{"formula": "MoCd4", "sg": "Im-3m", "xc": "DFT-PBEsol", "elastic tensor component C44 [GPa]": 31.20, "highest spin magnetic moment among all atomic sites [μ_B]": 1.624, "Poisson's ratio (Voigt–Reuss–Hill average)": 0.326, "polycrystalline longitudinal sound velocity [km/s]": 3.388, "polycrystalline transverse sound velocity [km/s]": 1.722, "θD from elastic constants [K]": 194.5}
{"formula": "trigonal InGa2Al3P6", "sg": "No. 156", "xc": "PET-OMat-S (machine-learned potential)", "elastic tensor component C44 [GPa]": 36.53, "Poisson's ratio (Voigt–Reuss–Hill average)": 0.257, "Vickers hardness predicted by an empirical model [GPa]": 6.521, "polycrystalline longitudinal sound velocity [km/s]": 6.310, "polycrystalline transverse sound velocity [km/s]": 3.609, "θD from elastic constants [K]": 427.7}
{"formula": "rhombohedral SrAlInSnO6", "sg": "No. 146", "xc": "SevenNet-l3i5 (machine-learned potential)", "elastic tensor component C44 [GPa]": 51.92, "largest normal-mode wavenumber at the simulation cell's Brillouin-zone center [cm^-1]": 644.4, "excess enthalpy over a mechanical mixture of R3 SrIn2SnO6 and R3 SrAl2SnO6 [meV atom⁻¹]": -2.302, "Poisson's ratio (Voigt–Reuss–Hill average)": 0.308, "polycrystalline longitudinal sound velocity [km/s]": 6.061, "polycrystalline transverse sound velocity [km/s]": 3.193}
{"formula": "rhombohedral La2RuLi3", "sg": "No. 166", "xc": "SevenNet-0 (machine-learned potential)", "remark": "doubtful: the cell is unstable against strain in DFT", "elastic tensor component C44 [GPa]": 18.23, "Poisson's ratio (Voigt–Reuss–Hill average)": 0.389}
{"formula": "tetragonal CaMg6In2", "sg": "No. 123", "xc": "PET-OMat-S (machine-learned potential)", "elastic tensor component C44 [GPa]": 19.01, "Poisson's ratio (Voigt–Reuss–Hill average)": 0.325}
{"formula": "hexagonal SrCu2Al9", "sg": "No. 191", "xc": "PET-OMat-S (machine-learned potential)", "elastic tensor component C44 [GPa]": 21.65, "Poisson's ratio (Voigt–Reuss–Hill average)": 0.336, "polycrystalline longitudinal sound velocity [km/s]": 5.413, "polycrystalline transverse sound velocity [km/s]": 2.688, "θD from elastic constants [K]": 339.8}
{"formula": "δ′-niobium nitride", "sg": "No. 194", "case": "P = 2.5 GPa", "xc": "PET-OMAD-S (machine-learned potential)", "elastic tensor component C44 [GPa]": 194.0, "Poisson's ratio (Voigt–Reuss–Hill average)": 0.259, "polycrystalline longitudinal sound velocity [km/s]": 7.931, "polycrystalline transverse sound velocity [km/s]": 4.526, "θD from elastic constants [K]": 686.9, "experiment": "NbN (hexagonal epsilon-NbN, P63/mmc) at ambient pressure: Poisson's ratio = 0.272 (ceramic, 300 K, ultrasonic interferometry), longitudinal speed of sound = 8.77 km/s (ceramic, 300 K, ultrasonic interferometry), transverse speed of sound = 4.91 km/s (ceramic, 300 K, ultrasonic interferometry); NbN (phase not stated) at ambient pressure: Debye temperature = 309 K"}
{"formula": "tetragonal ordered Hf0.5Zr0.5GeAs", "sg": "No. 99", "xc": "DFT-PBEsol", "elastic tensor component C44 [GPa]": 55.36, "unscreened plasma energy averaged over polarisation directions [eV]": 5.128, "ħω_p,ab [eV]": 6.010, "intraband plasma energy for polarisation parallel to the c axis [eV]": 2.577, "direction-averaged ρλ [10⁻¹⁶ Ω m²]": 14.98, "bulk resistivity × MFP, basal plane [10⁻¹⁶ Ω m²]": 11.11}
{"formula": "SrAg2S2", "sg": "I41/amd", "xc": "PET-OMAD-S (machine-learned potential)", "elastic tensor component C44 [GPa]": 9.08, "Poisson's ratio (Voigt–Reuss–Hill average)": 0.334, "polycrystalline longitudinal sound velocity [km/s]": 3.407, "polycrystalline transverse sound velocity [km/s]": 1.703, "θD from elastic constants [K]": 200.5}
{"formula": "LaPtP", "sg": "P-6m2", "xc": "PET-OMAD-S (machine-learned potential)", "elastic tensor component C44 [GPa]": 52.11, "Poisson's ratio (Voigt–Reuss–Hill average)": 0.309, "polycrystalline longitudinal sound velocity [km/s]": 4.480, "polycrystalline transverse sound velocity [km/s]": 2.354, "θD from elastic constants [K]": 286.2}
{"formula": "Ti3Pt2Al", "sg": "P4/mmm", "xc": "PET-OMat-S (machine-learned potential)", "elastic tensor component C44 [GPa]": 101.0, "Poisson's ratio (Voigt–Reuss–Hill average)": 0.286, "polycrystalline longitudinal sound velocity [km/s]": 5.078, "polycrystalline transverse sound velocity [km/s]": 2.782, "θD from elastic constants [K]": 368.3}
{"formula": "Hg5S3SeTe", "sg": "R3m", "xc": "Stillinger-Weber (force field)", "elastic tensor component C44 [GPa]": 18.15, "Poisson's ratio (Voigt–Reuss–Hill average)": 0.351, "polycrystalline longitudinal sound velocity [km/s]": 3.221, "polycrystalline transverse sound velocity [km/s]": 1.542, "θD from elastic constants [K]": 171.7}
{"formula": "tetragonal Nb2Mo3", "sg": "No. 139", "xc": "SevenNet-0 (machine-learned potential)", "elastic tensor component C44 [GPa]": 36.63, "Poisson's ratio (Voigt–Reuss–Hill average)": 0.424, "polycrystalline longitudinal sound velocity [km/s]": 5.425, "polycrystalline transverse sound velocity [km/s]": 1.969, "θD from elastic constants [K]": 259.7, "experiment": "Nb0.4Mo0.6 (alloy, bcc, Im-3m): Debye temperature = 429 K (calorimetric)"}
{"formula": "trigonal K2PbSnBi2", "sg": "No. 156", "xc": "DFT-PBEsol", "elastic tensor component C44 [GPa]": 12.11, "Poisson's ratio (Voigt–Reuss–Hill average)": 0.269, "polycrystalline longitudinal sound velocity [km/s]": 2.418, "polycrystalline transverse sound velocity [km/s]": 1.359, "θD from elastic constants [K]": 133.5}
{"formula": "tetragonal PdCuIn4", "sg": "No. 97", "xc": "PET-OMat-S (machine-learned potential)", "elastic tensor component C44 [GPa]": 9.06, "Poisson's ratio (Voigt–Reuss–Hill average)": 0.407, "polycrystalline longitudinal sound velocity [km/s]": 3.140, "polycrystalline transverse sound velocity [km/s]": 1.244, "θD from elastic constants [K]": 153.1}
{"formula": "rhombohedral CsYTlInI6", "sg": "No. 146", "xc": "PET-OMat-S (machine-learned potential)", "elastic tensor component C44 [GPa]": 3.88, "largest normal-mode wavenumber at the simulation cell's Brillouin-zone center [cm^-1]": 143.1, "excess enthalpy over a mechanical mixture of R3 CsYTl2I6 and R3 CsYIn2I6 [meV atom⁻¹]": -0.686, "Poisson's ratio (Voigt–Reuss–Hill average)": 0.377, "polycrystalline longitudinal sound velocity [km/s]": 1.745, "polycrystalline transverse sound velocity [km/s]": 0.774}
{"formula": "rhombohedral ordered AlP0.25As0.5Sb0.25", "sg": "No. 160", "xc": "PET-MAD-S 1.6 (machine-learned potential)", "elastic tensor component C44 [GPa]": 33.56, "Poisson's ratio (Voigt–Reuss–Hill average)": 0.263, "Vickers hardness predicted by an empirical model [GPa]": 5.553, "polycrystalline longitudinal sound velocity [km/s]": 5.656, "polycrystalline transverse sound velocity [km/s]": 3.208, "θD from elastic constants [K]": 369.0}
{"formula": "tetragonal Zr2MoAg", "sg": "No. 123", "xc": "MACE-MPA-0 (machine-learned potential)", "elastic tensor component C44 [GPa]": 31.87, "Poisson's ratio (Voigt–Reuss–Hill average)": 0.366, "polycrystalline longitudinal sound velocity [km/s]": 4.512, "polycrystalline transverse sound velocity [km/s]": 2.076, "θD from elastic constants [K]": 258.7}
{"formula": "Pd3CuSn2", "sg": "P4/mmm", "xc": "MACE-MPA-0 (machine-learned potential)", "elastic tensor component C44 [GPa]": 24.34, "Poisson's ratio (Voigt–Reuss–Hill average)": 0.405}
{"formula": "cubic CaYCuZn", "sg": "No. 216", "xc": "DFT-HSE06", "elastic tensor component C44 [GPa]": 31.27, "Poisson's ratio (Voigt–Reuss–Hill average)": 0.267, "polycrystalline longitudinal sound velocity [km/s]": 4.270, "polycrystalline transverse sound velocity [km/s]": 2.409, "θD from elastic constants [K]": 280.9}
{"formula": "tetragonal MgAl2GeN4", "sg": "No. 121", "xc": "PET-MAD-S 1.6 (machine-learned potential)", "elastic tensor component C44 [GPa]": 174.6, "Poisson's ratio (Voigt–Reuss–Hill average)": 0.241, "polycrystalline longitudinal sound velocity [km/s]": 9.312, "polycrystalline transverse sound velocity [km/s]": 5.442, "θD from elastic constants [K]": 806.4}
{"formula": "rhombohedral BaS2O6", "sg": "No. 146", "xc": "SevenNet-0+D3(BJ) (machine-learned potential)", "elastic tensor component C44 [GPa]": 4.09, "Poisson's ratio (Voigt–Reuss–Hill average)": 0.329}
{"formula": "cubic ScAgCuIn", "sg": "No. 216", "xc": "DFT-PBEsol", "elastic tensor component C44 [GPa]": 66.53, "unscreened plasma energy averaged over polarisation directions [eV]": 4.777, "direction-averaged ρλ [10⁻¹⁶ Ω m²]": 13.86, "Poisson's ratio (Voigt–Reuss–Hill average)": 0.345}
{"formula": "trigonal Ru3AlNi2", "sg": "No. 156", "xc": "DFT-HSE06", "elastic tensor component C44 [GPa]": 99.65, "Poisson's ratio (Voigt–Reuss–Hill average)": 0.289, "polycrystalline longitudinal sound velocity [km/s]": 6.466, "polycrystalline transverse sound velocity [km/s]": 3.522, "θD from elastic constants [K]": 503.8}
{"formula": "trigonal CoNi3Mn2", "sg": "No. 156", "xc": "MACE-MPA-0 (machine-learned potential)", "elastic tensor component C44 [GPa]": 72.49, "Poisson's ratio (Voigt–Reuss–Hill average)": 0.294, "polycrystalline longitudinal sound velocity [km/s]": 5.752, "polycrystalline transverse sound velocity [km/s]": 3.107, "θD from elastic constants [K]": 462.4}
{"formula": "rhombohedral ordered LiCdP0.5Sb0.5", "sg": "No. 160", "xc": "SevenNet-l3i5 (machine-learned potential)", "elastic tensor component C44 [GPa]": 16.94, "Poisson's ratio (Voigt–Reuss–Hill average)": 0.319, "polycrystalline longitudinal sound velocity [km/s]": 3.607, "polycrystalline transverse sound velocity [km/s]": 1.861, "θD from elastic constants [K]": 221.0}
{"formula": "BaMgAu2", "sg": "R-3m", "xc": "MACE-MPA-0 (machine-learned potential)", "elastic tensor component C44 [GPa]": 17.49, "Poisson's ratio (Voigt–Reuss–Hill average)": 0.285, "polycrystalline longitudinal sound velocity [km/s]": 2.736, "polycrystalline transverse sound velocity [km/s]": 1.500, "θD from elastic constants [K]": 164.8}
{"formula": "Ge3SnO6", "sg": "R-3", "xc": "MACE-MPA-0 (machine-learned potential)", "elastic tensor component C44 [GPa]": 48.07, "Poisson's ratio (Voigt–Reuss–Hill average)": 0.248, "polycrystalline longitudinal sound velocity [km/s]": 5.348, "polycrystalline transverse sound velocity [km/s]": 3.097, "θD from elastic constants [K]": 439.0}
{"formula": "Cu2PtIn", "sg": "I4/mmm", "xc": "PET-MAD-S 1.6 (machine-learned potential)", "elastic tensor component C44 [GPa]": 71.96, "Poisson's ratio (Voigt–Reuss–Hill average)": 0.332, "polycrystalline longitudinal sound velocity [km/s]": 4.152, "polycrystalline transverse sound velocity [km/s]": 2.083, "θD from elastic constants [K]": 284.5}
{"formula": "trigonal GaAl2BN4", "sg": "No. 156", "xc": "PET-OMAD-S (machine-learned potential)", "elastic tensor component C44 [GPa]": 99.50, "Poisson's ratio (Voigt–Reuss–Hill average)": 0.310, "Vickers hardness predicted by an empirical model [GPa]": 14.03, "polycrystalline longitudinal sound velocity [km/s]": 9.045, "polycrystalline transverse sound velocity [km/s]": 4.746, "θD from elastic constants [K]": 743.8}
{"formula": "cubic SrHg", "sg": "No. 221", "xc": "DFT-PBEsol", "elastic tensor component C44 [GPa]": 21.84, "Poisson's ratio (Voigt–Reuss–Hill average)": 0.256, "polycrystalline longitudinal sound velocity [km/s]": 2.752, "polycrystalline transverse sound velocity [km/s]": 1.575, "θD from elastic constants [K]": 167.4}
{"formula": "LiRhSe2", "sg": "R-3m", "xc": "PET-OMAD-S (machine-learned potential)", "elastic tensor component C44 [GPa]": 17.69, "Poisson's ratio (Voigt–Reuss–Hill average)": 0.324, "polycrystalline longitudinal sound velocity [km/s]": 3.894, "polycrystalline transverse sound velocity [km/s]": 1.988, "θD from elastic constants [K]": 254.5}